Calculated properties

Crystal	Space group	Case	Functional	Result	experiment
Pt$_{2}$NiGe	Fmmm	-	DFT (r2SCAN)	lattice constant a 7.364 Å; lattice constant b 7.691 Å; lattice constant c 7.848 Å; density 15.59 g/cm³; mean distance to the nearest neighbour 2.495 Å	-
TiSiGe	Fdd2	under uniaxial strain of +1% in the [100] direction	DFT (r2SCAN)	lattice constant a 4.960 Å; lattice constant b 8.619 Å; lattice constant c 8.424 Å; density 5.482 g/cm³; mean distance to the nearest neighbour 2.580 Å; shortest distance from Si to its first shell of neighbours 2.580 Å	-
ditantalum silicide (Ta$_{2}$Si)	I4/mcm	-	DFT (r2SCAN)	lattice constant a 6.172 Å; lattice constant c 5.044 Å; density 13.48 g/cm³; mean distance to the nearest neighbour 2.595 Å; shortest distance from Si to its first shell of neighbours 2.522 Å; longest distance from Si to its first shell of neighbours 2.631 Å	a = 6.157, c = 5.04 Å (CuAl2 type), density 13.54 g/cm³ (tetragonal, theoretical density)
NbV$_{7}$B$_{8}$	C2	(001)-plane biaxial strain: +1%	DFT (r2SCAN)	lattice constant a 4.318 Å; lattice constant b 16.45 Å; lattice constant c 4.262 Å; density 5.879 g/cm³; mean distance to the nearest neighbour 2.029 Å; shortest distance from Nb to its first shell of neighbours 2.280 Å	-
VPt2Se5Te	P3m1	-	rVV10	lattice constant a 3.781 Å; lattice constant c 16.52 Å; density 7.821 g/cm³; mean distance to the nearest neighbour 2.583 Å	-
MgLa2	I4/mmm	-	DFT (r2SCAN)	lattice constant a 4.021 Å; lattice constant c 12.35 Å; density 5.026 g/cm³; mean distance to the nearest neighbour 3.429 Å; shortest distance from Mg to its first shell of neighbours 3.429 Å; longest distance from Mg to its first shell of neighbours 3.429 Å	-
UCoP2	P4/nmm	+1% uniaxial strain along [001]	DFT-PBEsol	lattice constant a 3.635 Å; lattice constant c 9.172 Å; density 9.836 g/cm³; mean distance to the nearest neighbour 2.463 Å; shortest distance from U to its first shell of neighbours 2.800 Å; longest distance from U to its first shell of neighbours 3.027 Å	-
nitrogen(IV) oxide (NO$_{2}$)	P$\bar{1}$	at 6 GPa	HSE06+D3	lattice constant a 3.702 Å; lattice constant b 3.676 Å; lattice constant c 4.792 Å; density 2.455 g/cm³; mean distance to the nearest neighbour 1.186 Å; shortest distance from O to its first shell of neighbours 1.185 Å	NO2 (solid, Im-3) at ambient pressure: density 1.979 g/cm³ (78 K)
Ba2UZnO6	Fm-3m	-	DFT (r2SCAN)	lattice constant a 8.398 Å; density 7.558 g/cm³; mean distance to the nearest neighbour 2.262 Å; shortest distance from Zn to its first shell of neighbours 2.119 Å; longest distance from Zn to its first shell of neighbours 2.119 Å	a = 8.397 Å (experimental value quoted from Galasso)
Ca2FePtO6	R-3	-	DFT (r2SCAN)	lattice constant a 5.510 Å; lattice constant c 12.90 Å; density 6.271 g/cm³; mean distance to the nearest neighbour 2.019 Å	-
Rb$_{3}$KNa$_{2}$Li$_{2}$Te$_{4}$	Fmm2	-	hybrid DFT (HSE06)	lattice constant a 10.12 Å; lattice constant b 10.12 Å; lattice constant c 16.27 Å; density 3.451 g/cm³; mean distance to the nearest neighbour 3.243 Å	-
TiSHCl	R3m	-	HSE06+D3	lattice constant a 3.240 Å; lattice constant c 19.26 Å; density 3.312 g/cm³; mean distance to the nearest neighbour 2.168 Å	-